{"formula": "BaMn2Sb2", "sg": "I4/mmm", "xc": "SCAN", "longitudinal wave velocity vl [km s⁻¹]": 3.31, "transverse sound velocity [km s⁻¹]": 1.85, "ΘD [K]": 200, "observed": "Debye temperature 207 K (tetragonal ThCr2Si2-type, calorimetric, PPMS calorimetry)"}
{"formula": "cubic perovskite KTaO3", "xc": "optB86b-vdW", "longitudinal wave velocity vl [km s⁻¹]": 7.30, "transverse sound velocity [km s⁻¹]": 4.30, "ΘD [K]": 600, "observed": "Debye temperature 311 K (single crystal)"}